Q: What does GGA-PBE give for ordered Cs₀.₇₅Na₀.₂₅F in Pm3̄m, cubic?
A: The mean atomic volume is 26 A^3/atom.

Task: estimate the GGA-PBE result for rock-salt scandium monoarsenide in Fm3̄m, cubic.
Answer: mean atomic volume 21 A^3/atom
When ScAs (Fm-3m) is measured, the volume is 20.39 Å³/atom (diffraction).

Task: estimate the GGA-PBEsol result for zinc-blende GaAs in F-43m (-1.5% biaxial strain in the (001) plane).
Answer: calculated density 5.379 g/cm3, ⟨d_NN⟩ 2.439 Å, shortest Ga–neighbor distance in the first coordination shell 2.439 Å, longest Ga–neighbour distance in the first coordination sphere 2.439 Å and perpendicular strain ε_⊥ along the (001) normal 1.313 %
When unstrained GaAs (zincblende, F-43m) is measured, the density is 5.36 g/cm³.

Q: What does GGA-PBEsol give for B2 TiRe?
A: The lattice constant a is 3.082 Å, the calculated density is 13.28 g/cm3 and the ⟨d_NN⟩ is 2.669 Å.
Experiment gives it a = 3.104 Å (diffraction).